First-principles data

Task: estimate the PBEsol result for the (010) surface of KCNSe (P21/c) (3.7 Å film).
Answer: surface energy γ 0.1 J/m²

Task: estimate the HSE06 result for La3NTeSe(110) (P21/m) (11.4 Å film) (remark: doubtful: it includes the strain energy of another functional's geometry).
Answer: surface energy γ 0.7 J/m²

Q: What does HSE06 give for Cu substituting for Nb in δ′-NbN (P63/mmc) (1 in 18)?
A: The density of electronic states g(E) within roughly 0.4 eV on either side of the Fermi level is 0.165 states/eV per atom.

Q: What does PBEsol give for TlMnCl3 (Pnma)?
A: The volume is 24 Å³ per atom.

Q: What does PBEsol give for an In_Bi center (5-fold site) in BaAg2Bi2 (Cmme) (1 in 12) (remark: doubtful)?
A: The density of electronic states g(E) within roughly 0.4 eV on either side of the Fermi level is 0.333 states/eV per atom.

Task: estimate the PBEsol result for MgAgSn(110) (F-43m) (4.6 Å film) (remark: doubtful).
Answer: density of electronic states g(E) within roughly 0.2 eV on either side of the Fermi level 0.561 states/eV per atom

Q: What does r2SCAN+D3(BJ)-ATM give for TiRu5Si4(101) (P4/mmm) (5.8 Å film) (remark: doubtful: it includes the strain energy of another functional's geometry)?
A: The surface energy γ is 3.0 J/m².

Task: estimate the vdW-DF-cx result for a slab cut parallel to the (110) plane of WRh8 (about 11 Å thick ({100} on the underlying cubic axes)).
Answer: work function φ 4.8 eV

Task: estimate the LDA result for a Cd_In center (site 1 of 2) in Ti12In3Sn (Pmmm) (1 in 6).
Answer: density of electronic states g(E) within roughly 0.4 eV on either side of the Fermi level 1.444 states/eV per atom

Q: What does HSEsol give for Pd substituting for Rh in RhNi3Al4 (P4/mmm) (1 in 4)?
A: The density of electronic states g(E) within roughly 0.4 eV on either side of the Fermi level is 0.302 states/eV per atom.

Task: estimate the r2SCAN+SOC result for a neutral Te vacancy in CuGa2Te4 (P-42m) (28-atom cell).
Answer: density of electronic states g(E) within roughly 0.4 eV on either side of the Fermi level 0.353 states/eV per atom

Task: estimate the HSE06 result for a V_Mg⁰ center in MgSc2Ru4Al (P4/mmm) (32-atom cell, from the pure elements) (remark: doubtful: it includes the strain energy of another functional's geometry).
Answer: ΔEf 3.8 eV

Task: estimate the r2SCAN result for Y5Sc4In4(101) (I4/m) (4.4 Å film).
Answer: average nearest-neighbor distance ⟨dNN⟩ 3.012 angstrom, z_max − z_min of the slab's atomic positions 4.044 angstrom and min. internuclear distance 2.950 angstrom

Q: What does HSE06 give for a neutral Ba vacancy (site 1 of 2) in Ba3ZrCr2O9 (P-3m1) (30-atom cell, from the pure elements) (remark: doubtful: it includes the strain energy of another functional's geometry)?
A: The ΔEf is 9.3 eV.

Task: estimate the HSE12 result for a Pb_Zr center (next to 6 N) in HfZr3CN3 (P4mm) (1 in 12).
Answer: density of electronic states g(E) within roughly 0.4 eV on either side of the Fermi level 0.213 states/eV per atom

Q: What does optB88-vdW give for BaZn5 (Cmcm)?
A: The density of electronic states g(E) within roughly 0.4 eV on either side of the Fermi level is 0.398 states/eV per atom.

Q: What does HSE06 give for LaYSc2O6(010) (Pmn21) (11.5 Å film)?
A: The EA is 1.7 eV.

Task: estimate the PBEsol result for La2Pd2ZnSn (Pmc21).
Answer: volume 22 Å³ per atom

Task: estimate the rVV10 result for MoVSe2Te2 (P3m1).
Answer: density of electronic states g(E) within roughly 0.4 eV on either side of the Fermi level 0.299 states/eV per atom, spin polarization around the Fermi energy -26.16 % and highest spin magnetic moment among all atomic sites 0.865 μ_B

Task: estimate the MS-B86bl result for Au3Al2(100) (Pnma) (17.9 Å film).
Answer: work function φ 4.3 eV

Q: What does HSE06 give for Zr substituting for Sc (site 1 of 3) in Sc2S3 (R-3) (1 in 12)?
A: The computed max. energy gap near EF is 1.416 eV, the computed energy separation between the highest filled and lowest empty states is 0.588 eV, the total spin magnetic moment of the cell is 0.995 μ_B and the highest spin magnetic moment among all atomic sites is 0.402 μ_B.
Experiment gives Sc2S3 (Fddd) an optical gap of 2.53 eV (at an unstated temperature, by diffuse reflectance, on a powder).

Task: estimate the PBEsol result for Nb3Pd2 (I4/mmm).
Answer: softest optical mode frequency at q = 0 (negative if unstable) 83.81 cm-1

Q: What does r2SCAN give for vanadium on the Nb site in Nb2In (I4/mmm) (1 in 18)?
A: The substitutional energy is 0.3 eV.

Q: What does AM05 give for a V_B⁰ center in wurtzite BP (36-atom cell, B-rich) (remark: doubtful: it includes the strain energy of another functional's geometry)?
A: The ΔEf is 3.7 eV.